Computed values

| Formula | Space group | System | Functional | Remark | Result | experiment |
|---|---|---|---|---|---|---|
| W2S3Te | P3m1 | neutral W interstitial, 24-atom cell, from the pure elements | PET-OMat-S+D3(BJ) (machine-learned potential) | - | ΔE<sub>f</sub> 3.81 eV | - |
| VS<sub>2</sub> | P-3m1 | two-dimensional crystal, 3L | PBE+D3(BJ) | - | energy of cleavage 0.63 J/m2 | - |
| GdPd<sub>2</sub>P<sub>2</sub> (100) surface | I4/mmm | 4.1 Å slab | r²SCAN | doubtful: it includes the strain energy of another functional's geometry | surface formation energy 1.28 J/m2 | - |
| ordered W<sub>0.125</sub>Mo<sub>0.875</sub>N | Pmm2 | Sn<sub>Mo</sub> (site 3 of 5), site fraction 1/14 | r²SCAN | - | a 2.851 angstrom; b-axis lattice constant 11.64 angstrom; unit cell dimension c 4.939 angstrom; ⟨d⟩ from the doped site to its 6 NNs 2.390 angstrom; relative change in volume per atom 2.382 % | - |
| CaF2-type PtAl<sub>2</sub> (111) surface | - | 10.2 Å slab | RPBE | - | DOS near E<sub>F</sub> (about ±0.2 eV) 0.423 states/eV per atom | - |
| GaTe | R3m | two-dimensional crystal, 2L | HSE06@PBE | - | calculated bandgap 1.36 eV | GaTe (C2/m): band gap = 1.67 eV (nanostructure, 4 layers, room-temperature photoluminescence peak) |
| ZrSiS | P4/nmm | with -2.4% equibiaxial strain applied parallel to (001) | DFT-LDA | - | calculated HOMO-LUMO energy gap ΔE<sub>HL</sub> 0.000 eV | - |
| HfSiO<sub>4</sub> | Fmmm | - | MACE-MPA-0 (machine-learned potential) | - | formation energy per atom -3.15 eV per atom | HfSiO4 (hafnon (zircon structure), I41/amd): formation enthalpy = -2050.6 kJ/mol (298 K, drop solution calorimetry) |
| LaAgO<sub>2</sub> | R-3m | O<sub>i</sub><sup>0</sup>, supercell size: 28 atoms | DFT-LDA | - | total spin moment per cell 2 μB; largest single-site spin moment (m<sub>max</sub>) 0.803 μB | - |
| LiCl | Immm | S<sub>Cl</sub>, 1-in-16 doping, with +1.6% equibiaxial strain parallel to (110) | GGA-PBE | - | total spin moment per cell 1 μB; largest single-site spin moment (m<sub>max</sub>) 0.855 μB | - |
| ordered Zr<sub>0.5</sub>Ti<sub>0.5</sub>O<sub>2</sub> | I-4m2 | V<sub>Zr</sub><sup>0</sup>, biaxially strained by +1.6% in the (001) plane, cell of 30 atoms | GGA-PBE | - | calculated maximum bandgap in the neighbourhood of the Fermi energy 2.105 eV; calculated HOMO-LUMO energy gap ΔE<sub>HL</sub> 0.083 eV | undoped Zr0.5Ti0.5O2 (alloy, Pbcn): band gap = 3.65 eV (diffuse reflectance at room temperature) |
| ordered Ga<sub>0.6</sub>Al<sub>0.4</sub>P (010) surface | Cm | 3.8 Å slab | DFT-LDA | - | conduction band minimum below the vacuum level 4.04 eV | - |
| CdS | - | (11-20)-oriented film, approx. thickness 8 Å, Se instead of the outermost S | HSE03 | - | calculated minimum vertical band gap 2.512 eV | - |
| HfO<sub>2</sub> (100) surface | Pca2<sub>1</sub> | 5.3 Å slab | GGA-PBE | - | surface formation energy 1.10 J/m2 | - |
| CoAl | R-3m | - | revPBE | - | calculated bandgap 0.00 eV | CoAl (Pm-3m): band gap = 0 eV (metallic, no gap) |
| Hf2Zr2CN3 | R-3m | W substituting for Zr, 1 in 8 | GGA-PBEsol | - | substitutional energy 3.69 eV | - |
| WTeSe | C2/m | sheet, 2 layers | rev-vdW-DF2 | doubtful | hole effective mass m<sub>h</sub>* harmonically averaged over directions 0.442 mₑ | - |
| In<sub>3</sub>AlGa<sub>2</sub>Zn<sub>3</sub>O<sub>12</sub> | Cm | - | GGA-PBE | - | electron effective mass m* 0.20 mₑ | - |
| scheelite-type ZrSiO<sub>4</sub> (001) surface | - | 13.3 Å slab | PBE+rVV10L | doubtful: it includes the strain energy of another functional's geometry | surface formation energy 1.15 J/m2 | - |
| ordered Hf<sub>0.5</sub>Ti<sub>0.5</sub>N | Pmmn | - | SevenNet-0 (machine-learned potential) | without LO-TO splitting | highest Γ-point phonon frequency 529 1/cm | - |
| MgGeO<sub>3</sub> (001) surface | C2/m | 5.7 Å slab | GGA-PBE | - | surface formation energy 0.95 J/m2 | - |
| ScPO<sub>4</sub> (100) surface | I-4 | 5.7 Å slab | r²SCAN | - | conduction band minimum below the vacuum level 2.66 eV | - |
| Rb<sub>2</sub>SbCl<sub>6</sub> | Fm-3m | Br<sub>Cl</sub>, site fraction 1/24 | PBE+D3(BJ) | doubtful | DOS near E<sub>F</sub> (about ±0.4 eV) 0.247 states/eV per atom | - |
| ordered Si<sub>0.5</sub>Ge<sub>0.25</sub>Sn<sub>0.25</sub> | R3m | Ga<sub>Sn</sub>, site fraction 1/7 | DFT-LDA | - | DOS near E<sub>F</sub> (about ±0.4 eV) 0.124 states/eV per atom | - |